Calculated properties

Q: What does PBEsol give for orthorhombic MnCrAs2 in Pmc2_1?
A: The magnetic moment is 0.76 μ_B/atom.

Task: estimate the PBEsol result for WFeZn2 in P4/mmm (on the lattice of CrFeZn2).
Answer: magnetic moment 0.47 μ_B/atom

Q: What does AM05 give for Cr2CN in R-3m (spins alternating (0001) planes)?
A: The magnetic moment is 0.00 μ_B/atom.

Task: estimate the PBE+U result for monoclinic Mn5LaSr4O13 in Pm.
Answer: magnetic moment 0.87 μ_B/atom

Q: What does WC give for Fe2CoPt in Pmmm?
A: The magnetic moment is 1.80 μ_B/atom.

Q: What does r2SCAN give for tetragonal Al4Ce in I4/mmm?
A: The magnetic moment is 0.19 μ_B/atom.

Q: What does PBE give for orthorhombic Mn2LiKO4 in Pmm2?
A: The magnetic moment is 1.00 μ_B/atom.

Task: estimate the PBEsol result for CoNiO3 in R-3 (-3% biaxial strain in the (0001) plane).
Answer: magnetic moment 0.20 μ_B/atom

Q: What does PBE+U give for monoclinic MnIn2Ti3O9 in C2/m?
A: The magnetic moment is 0.33 μ_B/atom.

Task: estimate the PBEsol result for cubic praseodymium orthochromite (PrCrO3) in Pm-3m.
Answer: magnetic moment 0.00 μ_B/atom

Task: estimate the SCAN result for MnSe in I-4m2 (+2% biaxial strain in the (110) plane).
Answer: magnetic moment 0.00 μ_B/atom

Q: What does r2SCAN give for orthorhombic TiKSSe in Pmm2?
A: The magnetic moment is 0.25 μ_B/atom.

Q: What does r2SCAN give for monoclinic Cr4Cd2O9F2 in C2/m?
A: The magnetic moment is 0.47 μ_B/atom.

Q: What does r2SCAN+rVV10 give for trigonal Al2YbGdO6 in P-3m1 (at 2.5 GPa) (remark: 4f moments left out)?
A: The magnetic moment is 0.70 μ_B/atom.

Task: estimate the PBE+D3(BJ) result for trigonal VAsCl in P3m1 (+1% biaxial strain in the (0001) plane).
Answer: magnetic moment 0.06 μ_B/atom

Q: What does optB88-vdW give for cubic InCoFeMn in F-43m?
A: The magnetic moment is 1.38 μ_B/atom.

Task: estimate the PBEsol result for tetragonal WVO5 in I4mm (on the lattice of HfWO5).
Answer: magnetic moment 0.14 μ_B/atom

Task: estimate the LDA result for tetragonal VCuCsN2 in P-4m2 (on the lattice of RbCuVN2).
Answer: magnetic moment 0.05 μ_B/atom

Task: estimate the PBE+U result for trigonal Fe2Ag6Na8O9 in P-3.
Answer: magnetic moment 0.00 μ_B/atom

Q: What does PBEsol give for monoclinic Co3LiO6 in C2/m (-2% biaxial strain in the (001) plane)?
A: The magnetic moment is 0.20 μ_B/atom.

Q: What does PBE+D3(BJ) give for trigonal ReMo3S7Se in P3m1 (-1% biaxial strain in the (0001) plane)?
A: The magnetic moment is 0.01 μ_B/atom.

Q: What does PBE give for trigonal Fe8ReW3 in P3m1 (remark: doubtful)?
A: The magnetic moment is 0.48 μ_B/atom.

Q: What does PBE give for trigonal V2SeTe3 in P-3m1 (on the lattice of W2SeTe3)?
A: The magnetic moment is 0.30 μ_B/atom.

Q: What does SCAN give for hexagonal BiGaFe3Mn3 in P-6m2 (-3% uniaxial strain along [0001])?
A: The magnetic moment is 1.71 μ_B/atom.

Task: estimate the LDA result for tetragonal MnAl in P4/mmm (remark: not the ground state).
Answer: magnetic moment 0.00 μ_B/atom

Q: What does PBEsol give for rhombohedral Sn2ZnCuO6 in R3 (at 8 GPa)?
A: The magnetic moment is 0.10 μ_B/atom.

Task: estimate the MS2 result for cubic HgNdMgK in F-43m.
Answer: magnetic moment 1.10 μ_B/atom

Q: What does PBE give for orthorhombic PdNi3 in Pmmn?
A: The magnetic moment is 0.62 μ_B/atom.
In experiments on Ni0.75Pd0.25 (alloy, Fm-3m), the saturation moment per atom is 0.59 μB.

Q: What does r2SCAN give for monoclinic VTeO3F in P2_1/m?
A: The magnetic moment is 0.00 μ_B/atom.

Q: What does AM05 give for K2CuFeBr6 in P4/mmm?
A: The magnetic moment is 0.41 μ_B/atom.

Task: estimate the LDA result for tetragonal Mn2CsP2 in I4/mmm (spins ferromagnetic).
Answer: magnetic moment 0.73 μ_B/atom

Q: What does r2SCAN+D3(BJ) give for cubic GaOsBa2O6 in Fm-3m (remark: not the ground state)?
A: The magnetic moment is 0.30 μ_B/atom.